WC gives TiCrC2 (space group R-3m) (-3.6% uniaxial strain along [0001]) a density of states within about 0.2 eV of the Fermi energy of 0.574 states/eV per atom and a Fermi velocity averaged over the Fermi surface of 2.724 10⁵ m/s.
WC predicts that HfTiSi4 (space group Amm2) (-3% biaxial strain in the (001) plane) has a density of states within about 0.2 eV of the Fermi energy of 0.237 states/eV per atom.
GGA-PBE gives AuLi3 (space group P4/mmm, no. 123) (remark: doubtful) a density of states within about 0.2 eV of the Fermi energy of 0.338 states/eV per atom and a Fermi velocity averaged over the Fermi surface of 8.311 10⁵ m/s.
GGA-PBEsol gives Au3Pd2Cu2Al2 (space group P3m1, no. 156) (+0.75% uniaxial strain along [0001]) a density of states within about 0.2 eV of the Fermi energy of 0.344 states/eV per atom, a ΔE vs. the undeformed cell of 0.374 meV/atom and a σ_uniaxial (tensile > 0) of 1.091 GPa.
GGA-PBE gives strontium digallide (space group P6/mmm, no. 191) a density of states within about 0.2 eV of the Fermi energy of 0.444 states/eV per atom and a Fermi velocity averaged over the Fermi surface of 5.527 10⁵ m/s.
AM05 predicts that umangite (Cu3Se2) has a density of states within about 0.2 eV of the Fermi energy of 0.816 states/eV per atom.
revPBE gives rock-salt HfN (space group Fm-3m) a density of states within about 0.2 eV of the Fermi energy of 0.314 states/eV per atom and a Fermi velocity averaged over the Fermi surface of 10.67 10⁵ m/s.
GGA-PBE gives In3NPAs (space group P3m1) (+1.5% uniaxial strain along [0001]) a density of states within about 0.2 eV of the Fermi energy of 0.133 states/eV per atom, a ΔE vs. the undeformed cell of 1.592 meV/atom and a σ_uniaxial (tensile > 0) of 1.583 GPa.
r2SCAN+rVV10 gives ordered PtGe0.25Si0.75 (space group Pm, no. 6) a density of states within about 0.2 eV of the Fermi energy of 0.223 states/eV per atom.
LDA gives zinc germanium dinitride (space group P-6m2, no. 187) a density of states within about 0.2 eV of the Fermi energy of 0.332 states/eV per atom and a Fermi velocity averaged over the Fermi surface of 3.649 10⁵ m/s.
r²SCAN gives Zr4AgCu (space group C2/m, no. 12) (+2.25% uniaxial strain along [010]) a density of states within about 0.2 eV of the Fermi energy of 0.606 states/eV per atom, a ΔE vs. the undeformed cell of 3.322 meV/atom and a σ_uniaxial (tensile > 0) of 2.346 GPa.
PBE+SOC gives Ta2AsP (space group Imm2) (-2.25% biaxial strain in the (001) plane, other dimensions held) (remark: doubtful) a density of states within about 0.2 eV of the Fermi energy of 0.117 states/eV per atom.
GGA-PBEsol gives Co2PtSi6 (space group Immm, no. 71) (-2.25% biaxial strain in the (100) plane) a density of states within about 0.2 eV of the Fermi energy of 0.277 states/eV per atom, a ΔE vs. the undeformed cell of 13.16 meV/atom and an average of the two in-plane principal stresses (tension taken as positive) of -6.937 GPa.
WC predicts that Ti3AlB (space group Pm-3m, no. 221) (-3.6% uniaxial strain along [110]) has a density of states within about 0.2 eV of the Fermi energy of 0.612 states/eV per atom.
revPBE gives Sr2HfRuO6 (space group I4/m, no. 87) (+1.2% uniaxial strain along [110]) a density of states within about 0.2 eV of the Fermi energy of 0.281 states/eV per atom, a spin polarisation near the Fermi level of -98.86 % and a maximum local spin moment of 1.347 Bohr magnetons.
LDA predicts that TaWCo6 (space group P-6m2, no. 187) (-0.75% biaxial strain in the (0001) plane) has a density of states within about 0.2 eV of the Fermi energy of 0.934 states/eV per atom, a ΔE vs. the undeformed cell of 2.636 meV/atom and an average of the two in-plane principal stresses (tension taken as positive) of -4.880 GPa.
r²SCAN gives PtNi (space group P4/nmm, no. 129) (on the lattice of RuNi) a density of states within about 0.2 eV of the Fermi energy of 0.932 states/eV per atom, a Fermi velocity averaged over the Fermi surface of 3.771 10⁵ m/s, a spin polarisation near the Fermi level of -53.72 % and a maximum local spin moment of 0.804 Bohr magnetons. Measurements on unstrained Ni0.5Pt0.5 (alloy, Fm-3m) find an ordered moment of 0.28 μB (for Ni, magnetic diffuse neutron scattering).
GGA-PBEsol predicts that MoNbCN (space group R3m, no. 160) has a density of states within about 0.2 eV of the Fermi energy of 0.394 states/eV per atom and a Fermi velocity averaged over the Fermi surface of 5.215 10⁵ m/s.
GGA-PBE gives LaTl2 (space group P6_3/mmc, no. 194) a density of states within about 0.2 eV of the Fermi energy of 0.616 states/eV per atom.
LDA gives nickel monosilicide (space group Pmmn, no. 59) (+2.4% uniaxial strain along [010]) a density of states within about 0.2 eV of the Fermi energy of 0.269 states/eV per atom and a Fermi velocity averaged over the Fermi surface of 5.704 10⁵ m/s.
AM05 gives Pb2Ge2Se3Te3 (space group Cm, no. 8) a density of states within about 0.2 eV of the Fermi energy of 0.481 states/eV per atom.
WC predicts that PtPd2NiSi4 (space group Pm, no. 6) has a density of states within about 0.2 eV of the Fermi energy of 0.279 states/eV per atom.
GGA-PBEsol predicts that CoB (space group Pnma) (-1% uniaxial strain along [100]) (remark: doubtful) has a density of states within about 0.2 eV of the Fermi energy of 0.148 states/eV per atom.
revPBE predicts that MoO2Se (space group P4/mmm) (at 15 GPa) (remark: doubtful) has a density of states within about 0.2 eV of the Fermi energy of 0.163 states/eV per atom and a Fermi velocity averaged over the Fermi surface of 4.768 10⁵ m/s.
RPBE gives SrZrGaSb (space group Amm2) a density of states within about 0.2 eV of the Fermi energy of 0.641 states/eV per atom and a Fermi velocity averaged over the Fermi surface of 3.459 10⁵ m/s.
revPBE predicts that Na (space group Im-3m) has a density of states within about 0.2 eV of the Fermi energy of 0.458 states/eV per atom and a Fermi velocity averaged over the Fermi surface of 10.69 10⁵ m/s.
SCAN gives HfTaNb2N4 (space group P2/m) (at 5 GPa) a density of states within about 0.2 eV of the Fermi energy of 0.365 states/eV per atom.
r²SCAN gives dinickel germanide (space group P6_3/mmc, no. 194) (+3% uniaxial strain along [0001], other dimensions held) a density of states within about 0.2 eV of the Fermi energy of 0.599 states/eV per atom.
revPBE gives AuHg (space group P6_3/mmc, no. 194) a density of states within about 0.2 eV of the Fermi energy of 0.238 states/eV per atom and a Fermi velocity averaged over the Fermi surface of 11.66 10⁵ m/s.
PBE+D3 gives In2B3As5 (space group Imm2) a density of states within about 0.2 eV of the Fermi energy of 0.027 states/eV per atom.
GFN1-xTB (tight binding) gives PtMoSe4 (space group P2/m, no. 10) (at 1 GPa) a density of states within about 0.2 eV of the Fermi energy of 0.741 states/eV per atom.
r²SCAN gives CaGa2 (space group R-3m, no. 166) (on the lattice of CaSi2) a density of states within about 0.2 eV of the Fermi energy of 0.721 states/eV per atom and a Fermi velocity averaged over the Fermi surface of 5.747 10⁵ m/s.